Simulation summary

compound	symmetry	system	method	volume [Å³/atom]	experimental value
orthorhombic TiPd martensite	-	-	MACE-MPA-0 (machine-learned potential)	15.6	TiPd (Pm-3m): volume 16.08 Å³/atom (diffraction)
C$_{7}$H$_{6}$N$_{4}$S	P$\bar{1}$, No. 2	-	r2SCAN+D3(BJ)	10.6	volume 11.13 Å³/atom (100 K, diffraction)
Sc$_{2}$MnCdC	P4/mmm, No. 123	-	r²SCAN	16.8	-
CoPdAu$_{2}$Sn$_{4}$	C2/m, No. 12	(100)-plane biaxial strain: -1.6%	r²SCAN	20.0	-
Sc$_{2}$C$_{3}$N$_{6}$	R$\bar{3}$c, No. 167	under an applied pressure of 5 GPa	PET-OMAD-S (machine-learned potential)	12.4	-
CsRb$_{3}$Mg$_{2}$Sn$_{2}$	Pm, No. 6	-	LDA	40.0	-
Au$_{2}$Ag$_{6}$P	Immm, No. 71	-	BEEF-vdW	18.3	-
copper(I) hexafluoroantimonate	P3m1, No. 156	-	r2SCAN+D3(BJ)	16.9	-
Sr$_{3}$MoO$_{6}$	C2/m, No. 12	under an applied pressure of 10 GPa	HSE06	13.7	-
TaCuSi	P6$_{3}$/mmc, No. 194	-	r²SCAN	14.1	-
ordered HgSe$_{0.2}$Te$_{0.8}$	I$\bar{4}$m2, No. 119	-	vdW-DF2	37.1	-
AuS$_{2}$Cl	C222$_{1}$, No. 20	uniaxial strain ∥ [100]: +0.5%	r2SCAN+D3(BJ)	24.3	-
CoCuAl$_{2}$	I4/mmm, No. 139	uniaxial strain ∥ [110]: +1%	r²SCAN	12.1	-
WS2	P-6m2	-	r2SCAN+rVV10	19.8	WS2 (R3m): volume 17.74 Å³/atom (diffraction)
WRu$_{4}$NiAl$_{2}$	R$\bar{3}$m, No. 166	(10$\bar{1}$0)-plane biaxial strain: -2.4%	r²SCAN	13.1	-
AgInTeS	I2$_{1}$2$_{1}$2$_{1}$, No. 24	uniaxial strain ∥ [100]: +1%	PET-MAD-S 1.6+D3(BJ) (machine-learned potential)	28.3	-
NiZrO3	R-3	-	PBEsol	11.1	-
AgHS	Pmc2$_{1}$, No. 26	-	LDA	15.6	-
NbW$_{2}$Mo$_{8}$	C2/m, No. 12	(010)-plane biaxial strain: -2.4%	PBEsol	15.1	-
silver bismuth telluride	R$\bar{3}$m, No. 166	initial space group R$\bar{3}$m	r2SCAN+rVV10	29.1	AgBiTe2 (P-3m1): volume 29.89 Å³/atom (diffraction)
Ti$_{2}$Ru$_{7}$	Fmmm, No. 69	-	HSE06	14.3	-
rock-salt zinc telluride	-	-	MACE-MPA-0 (machine-learned potential)	23.9	ZnTe (F-43m): volume 28.22 Å³/atom (diffraction)
ordered Sn$_{0.5}$Ge$_{0.5}$	P2$_{1}$, No. 4	-	r²SCAN	25.9	-
ZrRu3Ge2Si2	Pm	-	SG4	14.5	-